Simulation summary

r2SCAN+rVV10 run on wolfram (space group Pm-3n) finished: volume = 15.9 Å³/atom; vs measured: volume 16.42 Å³/atom (diffraction)
DFT (PBEsol) run on MgZnSSe (space group R3m), -2.4% biaxial strain in the (10-10) plane finished: volume = 21.9 Å³/atom
DFT (r2SCAN) run on Cs2SrF4 (space group I4/mmm), ε_biax = -1% in the (001) plane finished: volume = 23.6 Å³/atom
HSE12 run on La3P2 (space group C2/m) finished: volume = 32.1 Å³/atom
hybrid DFT (HSE06) run on InAl3N4 (space group Amm2), under uniaxial strain of -2.4% in the [100] direction, other dimensions fixed finished: calculated band gap = 3.16 eV
DFT (PBEsol) run on HfMo2C2N (space group P3m1) finished: lowest optical phonon at the zone centre (negative if imaginary) = 81.52 cm⁻¹
hybrid DFT (HSE06) run on BaFe2C2 (space group I4/mmm) finished: density of states within about 0.2 eV of the Fermi level = 0.215 states/eV per atom
rVV10 run on ZrWS2Te2 (space group P3m1) finished: volume = 24.5 Å³/atom